{"formula": "CrPd₄Au₄", "sg": "I4/mmm, no. 139", "case": "(110)-oriented surface, 11.9 Å film", "xc": "AM05", "remark": "not the ground state", "density of electronic states g(E) within roughly 0.2 eV on either side of the Fermi level [states/eV per atom]": 0.799, "spin polarization near the Fermi level [%]": 50.52, "largest local spin magnetic moment μ_spin [Bohr magnetons]": 3.176}
{"formula": "Ca₂NiCuSn₄", "sg": "Amm2, no. 38", "case": "(010)-oriented surface, 4.4 Å film", "xc": "DFT (LDA)", "E_vac − EF [eV]": 3.72}
{"formula": "YSc₂GaO", "sg": "Cmcm, no. 63", "xc": "DFT (LDA)", "remark": "doubtful: it includes the strain energy of another functional's geometry", "formation energy referenced to the Cmcm phases of Y₃GaO and Sc₃GaO [meV/atom]": 38.81}
{"formula": "Cs₂CO₃", "sg": "P2₁/c, no. 14", "case": "N at the O position (site 1 of 3), 1 in 12", "xc": "DFT (PBEsol)", "calculated largest eigenvalue gap in the neighborhood of the Fermi level [eV]": 2.067, "calculated energy gap between occupied and unoccupied states [eV]": 1.352}
{"formula": "CaPdBi", "case": "(100) film, about 11 Å thick (on the ordered crystal's own axes), with Zn for the outermost Bi", "xc": "hybrid DFT (HSE06)", "density of electronic states g(E) within roughly 0.2 eV on either side of the Fermi level [states/eV per atom]": 0.400}
{"formula": "Pt₂Pd₃Zn₂", "sg": "C2/m, no. 12", "case": "(100)-oriented surface, 13.1 Å film", "xc": "mBEEF", "E_vac − EF [eV]": 4.82}
{"formula": "ordered WS₁.₄Se₀.₆", "sg": "Cm, no. 8", "case": "2D sheet, 1 layer", "observed": "WS1.4Se0.6 (alloy, P63/mmc): optical gap 1.81 eV (1 layer, micro-photoluminescence peak)", "xc": "TM", "calculated direct band gap [eV]": 1.778}
{"formula": "Pb₂SnS₂Se", "sg": "P3̄m1, no. 164", "case": "(101̄0)-oriented surface, 10.9 Å film", "xc": "hybrid DFT (HSE06)", "nearest-neighbor distance averaged over all atoms [Å]": 2.745, "distance between the top and bottom atomic planes of the slab [Å]": 9.388, "shortest interatomic distance [Å]": 2.654}
{"formula": "WRuGe₂", "sg": "Fm3̄m, no. 225", "case": "neutral W-on-Ru antisite defect, 32-atom cell", "xc": "HISS", "density of electronic states g(E) within roughly 0.4 eV on either side of the Fermi level [states/eV per atom]": 0.617}
{"formula": "CoNiB", "sg": "Fdd2, no. 43", "case": "(010)-oriented surface, 6.9 Å film", "xc": "HSEsol", "density of electronic states g(E) within roughly 0.2 eV on either side of the Fermi level [states/eV per atom]": 0.442}
{"formula": "Ca₃NiAl₃Si₂", "sg": "P6̄2m, no. 189", "case": "(101̄0)-oriented surface, 5.9 Å film", "xc": "DFT (PBEsol)", "surface energy γ [J/m2]": 1.28}
{"formula": "KNaMg₂P₂", "sg": "P4mm, no. 99", "case": "neutral vacancy on the Mg sublattice, 24-atom cell", "xc": "DFT (PBEsol)", "calculated largest eigenvalue gap in the neighborhood of the Fermi level [eV]": 1.391, "calculated energy gap between occupied and unoccupied states [eV]": 0.000}
{"formula": "SrAu2SnS4", "sg": "I222", "xc": "DFT (r2SCAN)", "volume [Å³/atom]": 25.8}
{"formula": "V₃Mo", "sg": "Fm3̄m, no. 225", "case": "Ti at the Mo position, 1 in 8", "xc": "DFT (PBEsol)", "substitution energy E_sub [eV]": 0.50}
{"formula": "La₂Ni₂Ga", "sg": "Cmmm, no. 65", "case": "(110)-oriented surface, 11.3 Å film", "xc": "HSEsol+SOC", "remark": "doubtful: it includes the strain energy of another functional's geometry", "surface energy γ [J/m2]": 1.21}
{"formula": "CoPdNi", "sg": "C2/m", "case": "(001) surface, 10.1 Å film", "xc": "DFT (r2SCAN)", "density of electronic states g(E) within roughly 0.2 eV on either side of the Fermi level [states/eV per atom]": 0.747, "spin polarization near the Fermi level [%]": -65.56, "largest local spin magnetic moment μ_spin [Bohr magnetons]": 2.159}
{"formula": "Ca₆AuSb₂", "sg": "P6̄2m, no. 189", "xc": "PET-OMat-S (machine-learned potential)", "incompressibility [GPa]": 36}
{"formula": "Zr₄NbN₄", "sg": "I4/m, no. 87", "case": "(100)-oriented surface, 3.5 Å film", "xc": "DFT (r2SCAN)", "density of electronic states g(E) within roughly 0.2 eV on either side of the Fermi level [states/eV per atom]": 0.755}
{"formula": "ZrCoSi", "sg": "P2₁/m, no. 11", "case": "As at the Si position (next to 3 Co and 6 Zr), 1 in 12", "xc": "r2SCAN+rVV10", "remark": "doubtful: it includes the strain energy of another functional's geometry", "substitution energy E_sub [eV]": -0.49}
{"formula": "Rh₂ZnGe", "sg": "P4/mmm, no. 123", "case": "(110)-oriented surface, 4.2 Å film", "xc": "HSEsol", "remark": "doubtful: it includes the strain energy of another functional's geometry", "surface energy γ [J/m2]": 1.74}
{"formula": "ordered CdSe₀.₆Te₀.₄", "sg": "R3m, no. 160", "case": "(010)-oriented surface, 6.6 Å film", "xc": "SOGGA", "ionization energy [eV]": 5.42}
{"formula": "La4Pt3Zn", "sg": "Pmm2", "xc": "optB88-vdW", "density of electronic states g(E) within roughly 0.4 eV on either side of the Fermi level [states/eV per atom]": 0.828}
{"formula": "Ta2Nb3Au", "sg": "Cmmm", "xc": "hybrid DFT (HSE06)", "formation energy from the elements [eV atom⁻¹]": -0.03}
{"formula": "KCrS₂", "sg": "P3̄m1, no. 164", "case": "(112̄0)-oriented surface, 5.4 Å film", "xc": "HSEsol", "calculated electronic band gap [eV]": 1.29}